Formula & Space group & System & observed & Functional & Remark & Result \\
\hline
Rb$_{2}$CaSnO$_{4}$ & P2/m & - & - & r2SCAN meta-GGA & - & maximum zone-centre phonon frequency ω$_{max}$ of the modelled cell 523.3 cm-1 \\
SrCa$_{2}$Se$_{3}$ & P-3m1 & - & - & r2SCAN meta-GGA & - & harmonic average of the effective mass of holes over crystal directions 0.442 m_0 \\
Ba2LaRuO6 & P-1 & at 4 GPa & Ba2LaRuO6 (P-1) at ambient pressure: volume = 15.59 Å³/atom (diffraction) & HSE06 hybrid DFT & not the ground state & volume per atom 15.1 Å³ per atom \\
CaPt3Cu2 & P6/mmm & - & - & DFT-LDA & doubtful & density of electronic states g(E) within roughly 0.2 eV on either side of the Fermi level 0.503 states/eV per atom \\
Cd$_{2}$Mg$_{2}$SeTe$_{3}$ & Pmm2 & - & - & r2SCAN meta-GGA & - & D$_{calc}$ 4.676 g/cm3; mean distance to the closest neighbouring atom 2.710 angstrom; lattice parameter a 4.535 angstrom; lattice parameter b 9.077 angstrom; lattice parameter c 6.343 angstrom; average nearest-neighbor distance at the 4-coordinate Mg site 2.744 angstrom \\
Zr2TaC2N & I4/mmm & - & - & HISS & - & volume per atom 11.9 Å³ per atom \\
In$_{4}$NAs$_{2}$P & R3m & - & - & r2SCAN+SOC & - & ΔH$_{f}$ -0.14 eV per atom \\
AgZnSbO$_{4}$ & I-4 & - & - & DFT (PBEsol) & - & elastic modulus C$_{44}$ 15.48 GPa; Poisson's ratio from the Hill-averaged bulk and shear moduli 0.374; v$_{L}$ (polycrystal) 3.195 km/s; polycrystalline transverse sound velocity 1.433 km/s; Debye temperature from elastic wave velocities 190.4 K \\
ordered Mg$_{0.5}$Zn$_{0.5}$O & P-3m1 & - & - & PET-OMat-S+D3(BJ) (machine-learned potential) & - & volume per atom 9.7 Å³ per atom \\
NbAu4 & I4/m & - & - & r2SCAN meta-GGA & - & density of electronic states g(E) within roughly 0.2 eV on either side of the Fermi level 0.844 states/eV per atom \\
CuInS$_{2}$ & R3m & - & CuInS2 (chalcopyrite, I-42d): band gap = 1.5 eV & vdW-DF2 & - & calculated band-gap energy 0.00 eV \\
Pb$_{4}$SnSe$_{2}$Te$_{3}$ & R3m & - & - & DFT-LDA & doubtful: it includes the strain energy of another functional's geometry & ΔH$_{f}$ -0.39 eV per atom \\